First-principles data

[GGA-PBEsol] Cr3TaCN3 in P3m1, -1.6% uniaxial strain along [0001]: a = 2.773 angstrom, lattice constant c = 10.39 angstrom, D_calc = 9.384 g/cc, ⟨dNN⟩ = 2.033 angstrom, shortest N–neighbor distance in the first coordination shell = 2.011 angstrom, largest N–ligand distance in the first coordination shell = 2.175 angstrom
[r2SCAN meta-GGA] elpasolite-type AgCs2F6In: a = 9.057 angstrom, D_calc = 5.387 g/cc, ⟨dNN⟩ = 2.349 angstrom, shortest Ag–neighbor distance in the first coordination shell = 2.437 angstrom, largest Ag–ligand distance in the first coordination shell = 2.437 angstrom
[GGA-PBE] ε-FeSi in P2_13, #198, 12 GPa: a = 4.376 angstrom, D_calc = 6.652 g/cc, ⟨dNN⟩ = 2.249 angstrom, shortest Fe–neighbor distance in the first coordination shell = 2.249 angstrom, largest Fe–ligand distance in the first coordination shell = 2.685 angstrom, volume strain εV = -4.750 % [experiment: FeSi (cubic, P213) at ambient pressure: a = 4.49 Å; FeSi (fersilicite, P213) at ambient pressure: density 5.95 g/cm³]
[GGA-PBE] Ni3Pd in C2/m, #12: a = 8.116 angstrom, unit-cell parameter b = 3.651 angstrom, lattice constant c = 7.305 angstrom, D_calc = 9.693 g/cc, ⟨dNN⟩ = 2.498 angstrom, lattice parameter β (conventional cell) = 116.6 degrees
[GGA-PBEsol] CoRh in P-6m2, #187, under biaxial strain of +3% in the (0001) plane: a = 2.698 angstrom, lattice constant c = 4.066 angstrom, D_calc = 10.49 g/cc, ⟨dNN⟩ = 2.561 angstrom, shortest Co–neighbor distance in the first coordination shell = 2.561 angstrom, largest Co–ligand distance in the first coordination shell = 2.698 angstrom
[GGA-PBEsol] CsCl-type AgMg, 4 GPa: a = 3.230 angstrom, D_calc = 6.516 g/cc, ⟨dNN⟩ = 2.797 angstrom, shortest Ag–neighbor distance in the first coordination shell = 2.797 angstrom, largest Ag–ligand distance in the first coordination shell = 2.797 angstrom, volume strain εV = -4.727 % [experiment: AgMg (beta', Pm-3m) at ambient pressure: density 6.033 g/cm³ (single crystal, 300 K); AgMg (CsCl type (B2), Pm-3m) at ambient pressure: a = 3.305 Å]
[GGA-PBE] O6PbSnSr2 in P4/mmm, #123, 6 GPa: a = 4.134 angstrom, lattice constant c = 8.279 angstrom, D_calc = 7.007 g/cc, ⟨dNN⟩ = 2.211 angstrom, shortest Sr–neighbor distance in the first coordination shell = 2.880 angstrom, largest Sr–ligand distance in the first coordination shell = 2.971 angstrom
[GGA-PBEsol] Cu6SnMoS8 in Pm, +1% biaxial strain in the (001) plane: a = 6.241 angstrom, unit-cell parameter b = 7.528 angstrom, lattice constant c = 6.313 angstrom, D_calc = 4.772 g/cc, ⟨dNN⟩ = 2.272 angstrom, shortest Sn–neighbor distance in the first coordination shell = 2.425 angstrom [experiment: unstrained Cu6SnMoS8 (hemusite): density 4.469 g/cm³ (calculated from X-ray cell)]
[PBE+D3(BJ)] SbTaCl8 in Cmmm, at 0.5 GPa: a = 7.227 angstrom, unit-cell parameter b = 9.737 angstrom, lattice constant c = 7.459 angstrom, D_calc = 3.710 g/cc, ⟨dNN⟩ = 2.387 angstrom, shortest Ta–neighbor distance in the first coordination shell = 2.305 angstrom
[GGA-PBEsol] AsIn3Sb2 in Imm2, #44, under biaxial strain of +1.5% in the (001) plane: a = 4.581 angstrom, unit-cell parameter b = 13.73 angstrom, lattice constant c = 6.250 angstrom, D_calc = 5.599 g/cc, ⟨dNN⟩ = 2.713 angstrom, shortest In–neighbor distance in the first coordination shell = 2.650 angstrom
[PBE+U] Ag2Mn3O8Sn in Cmc2_1, #36: a = 5.950 angstrom, unit-cell parameter b = 11.40 angstrom, lattice constant c = 10.27 angstrom
[GGA-PBEsol] GeN2Zn in P3m1, #156, under biaxial strain of +1.5% in the (0001) plane: a = 3.220 angstrom, lattice constant c = 5.251 angstrom, D_calc = 5.848 g/cc, ⟨dNN⟩ = 1.885 angstrom, largest N–ligand distance in the first coordination shell = 2.079 angstrom, strain perpendicular to the (0001) plane = -0.720 %
[GGA-PBE] GaAlSb2 in R3m, +1.5% biaxial strain in the (0001) plane: a = 4.468 angstrom, lattice constant c = 21.40 angstrom, D_calc = 4.582 g/cc, ⟨dNN⟩ = 2.700 angstrom, shortest Ga–neighbor distance in the first coordination shell = 2.699 angstrom, largest Ga–ligand distance in the first coordination shell = 2.722 angstrom
[PBE+D3(BJ)] MoReTe4 in P-6m2, #187, 3 GPa: a = 3.436 angstrom, lattice constant c = 13.18 angstrom, D_calc = 9.771 g/cc, ⟨dNN⟩ = 2.688 angstrom
[GGA-PBE] fluorite-type CoSi2 in Fm-3m, #225, 12 GPa: a = 5.256 angstrom, D_calc = 5.266 g/cc, ⟨dNN⟩ = 2.276 angstrom, shortest Si–neighbor distance in the first coordination shell = 2.276 angstrom, largest Si–ligand distance in the first coordination shell = 2.276 angstrom, volume strain εV = -5.697 % [experiment: CoSi2 (CaF2 structure, Fm-3m) at ambient pressure: a = 5.356 Å (298 K); CoSi2 (cubic, Fm-3m) at ambient pressure: density 4.95 g/cm³]
[GGA-PBEsol] GaInN2 in P3m1, #156, 6 GPa: a = 3.311 angstrom, lattice constant c = 5.446 angstrom, D_calc = 6.828 g/cc, ⟨dNN⟩ = 1.970 angstrom, shortest Ga–neighbor distance in the first coordination shell = 1.902 angstrom, largest Ga–ligand distance in the first coordination shell = 1.997 angstrom
[r2SCAN meta-GGA] BLaPt3 in P6/mmm, #191, under biaxial strain of -1.6% in the (0001) plane: a = 5.364 angstrom, lattice constant c = 6.990 angstrom, D_calc = 14.01 g/cc, ⟨dNN⟩ = 2.420 angstrom, shortest Pt–neighbor distance in the first coordination shell = 2.227 angstrom, largest Pt–ligand distance in the first coordination shell = 2.227 angstrom
[GGA-PBE] Co3NiB2 in Fmm2, -0.75% uniaxial strain along [010]: a = 4.210 angstrom, unit-cell parameter b = 7.007 angstrom, lattice constant c = 7.042 angstrom, D_calc = 8.221 g/cc, ⟨dNN⟩ = 2.120 angstrom, shortest Co–neighbor distance in the first coordination shell = 2.119 angstrom
[PBE+D3(BJ)] SSe in P1, #1, ordering with P1 symmetry, 33% of pairs unlike (remark: doubtful): a = 4.123 angstrom
[PBE+D3(BJ)] MoO4W in P-6m2, #187, +0.5% uniaxial deformation along [1-100]: a = 2.826 angstrom, lattice constant c = 9.997 angstrom, D_calc = 8.284 g/cc, ⟨dNN⟩ = 2.038 angstrom, shortest O–neighbor distance in the first coordination shell = 2.033 angstrom, largest O–ligand distance in the first coordination shell = 2.048 angstrom
[DFT-LDA] Ag3Sn in P-6m2, at 2.5 GPa: a = 2.981 angstrom, lattice constant c = 9.181 angstrom, D_calc = 10.40 g/cc, ⟨dNN⟩ = 2.827 angstrom, shortest Sn–neighbor distance in the first coordination shell = 2.953 angstrom, largest Sn–ligand distance in the first coordination shell = 2.981 angstrom [experiment: Ag3Sn (Cu3Ti type (oP8), Pmmn) at ambient pressure: density 9.93 g/cm³]
[GGA-PBEsol] In2PAs in P-4m2, +1.5% biaxial strain in the (001) plane: a = 4.287 angstrom, lattice constant c = 5.870 angstrom, D_calc = 5.165 g/cc, ⟨dNN⟩ = 2.584 angstrom, shortest P–neighbor distance in the first coordination shell = 2.570 angstrom, largest P–ligand distance in the first coordination shell = 2.570 angstrom
[GGA-PBEsol] Ni2Si2Y in I4/mmm, #139, -1% uniaxial deformation along [001]: a = 3.940 angstrom, lattice constant c = 9.348 angstrom, D_calc = 6.008 g/cc, ⟨dNN⟩ = 2.427 angstrom, shortest Y–neighbor distance in the first coordination shell = 3.032 angstrom, largest Y–ligand distance in the first coordination shell = 3.056 angstrom [experiment: unstrained Ni2Si2Y (I4/mmm): a = 3.963, c = 9.544 Å (powder X-ray diffraction)]
[GGA-PBE] LuNi4Sn in F-43m: a = 7.005 angstrom, D_calc = 10.21 g/cc, ⟨dNN⟩ = 2.617 angstrom, shortest Ni–neighbor distance in the first coordination shell = 2.473 angstrom, largest Ni–ligand distance in the first coordination shell = 2.480 angstrom [experiment: a = 6.981 Å (diffraction)]
[r2SCAN+D3(BJ)] 2H-NbSe2, under biaxial strain of -0.5% in the (0001) plane: a = 3.443 angstrom, lattice constant c = 12.59 angstrom, D_calc = 6.446 g/cc, ⟨dNN⟩ = 2.592 angstrom, shortest Se–neighbor distance in the first coordination shell = 2.592 angstrom, largest Se–ligand distance in the first coordination shell = 2.592 angstrom [experiment: unstrained NbSe2 (2Ha-NbS2 type, P63/mmc): a = 3.442, c = 12.54 Å (293 K); unstrained NbSe2 (hexagonal, P63/mmc): density 6.3 g/cm³ (298 K)]
[GGA-PBE] HfO8Zr3 in Amm2, #38: a = 3.617 angstrom, unit-cell parameter b = 7.232 angstrom, lattice constant c = 10.54 angstrom, D_calc = 6.986 g/cc, ⟨dNN⟩ = 2.076 angstrom
[GGA-PBE] CrMoN2 in Pmm2, #25, under biaxial strain of +1% in the (001) plane: a = 2.758 angstrom, unit-cell parameter b = 2.822 angstrom, lattice constant c = 4.783 angstrom, D_calc = 7.849 g/cc, ⟨dNN⟩ = 2.104 angstrom, shortest Cr–neighbor distance in the first coordination shell = 2.091 angstrom
[GGA-PBE] InGaP2 in Cm, +1.5% uniaxial strain along [100]: a = 15.25 angstrom, unit-cell parameter b = 4.029 angstrom, lattice constant c = 9.635 angstrom, D_calc = 4.310 g/cc, ⟨dNN⟩ = 2.440 angstrom, shortest P–neighbor distance in the first coordination shell = 2.361 angstrom
[GGA-PBEsol] CeLaSb2Te2 in P4mm, #99: a = 4.339 angstrom, lattice constant c = 9.253 angstrom, D_calc = 7.415 g/cc, ⟨dNN⟩ = 3.150 angstrom, shortest Ce–neighbor distance in the first coordination shell = 3.174 angstrom, largest Ce–ligand distance in the first coordination shell = 3.304 angstrom
[GGA-PBE] CoMn3 in P4/mmm, #123, under biaxial strain of +3% in the (001) plane (remark: doubtful): a = 4.174 angstrom, lattice constant c = 2.781 angstrom, D_calc = 7.665 g/cc, ⟨dNN⟩ = 2.508 angstrom, shortest Mn–neighbor distance in the first coordination shell = 2.508 angstrom, largest Mn–ligand distance in the first coordination shell = 2.508 angstrom
[GGA-PBE] MoO9Re2 in P4/mmm, #123, under biaxial strain of +1.2% in the (001) plane: a = 3.845 angstrom, lattice constant c = 11.39 angstrom, D_calc = 6.039 g/cc, ⟨dNN⟩ = 1.902 angstrom, shortest Re–neighbor distance in the first coordination shell = 1.867 angstrom, largest Re–ligand distance in the first coordination shell = 1.923 angstrom
[DFT-LDA] thortveitite-type Mn2P2O7 in C2/m, -1% biaxial strain in the (100) plane: a = 6.595 angstrom, unit-cell parameter b = 8.359 angstrom, lattice constant c = 4.468 angstrom, D_calc = 3.913 g/cc, ⟨dNN⟩ = 1.633 angstrom, shortest Mn–neighbor distance in the first coordination shell = 2.075 angstrom [experiment: Mn2P2O7 (C2/m): a = 6.62, b = 8.578, c = 4.538 Å (powder, 296 K, X-ray diffraction, on the paper's own axes); unstrained Mn2P2O7 (C2/m): density 3.7 g/cm³]